Simulation summary

- TiSrO3 [#160], lattice parameters set to BaTiO3 values: DFT-r2SCAN average electron effective mass 1.16 mₑ; vs measured: TiSrO3 (Pm-3m): electron mass 1.5 mₑ (a cyclotron mass, at a low temperature, by quantum oscillations, on electron-doped single crystals)
- Mo2SSe3 [#156], +1% equibiaxial strain in (0001): DFT (LDA) average electron effective mass 0.68 mₑ
- rhombohedral Al4C3: DFT-PBEsol average electron effective mass 0.34 mₑ
- half-Heusler FeVSb: DFT-r2SCAN (remark: doubtful: a missing or small moment may come from starting with too little spin, or none) average electron effective mass 0.56 mₑ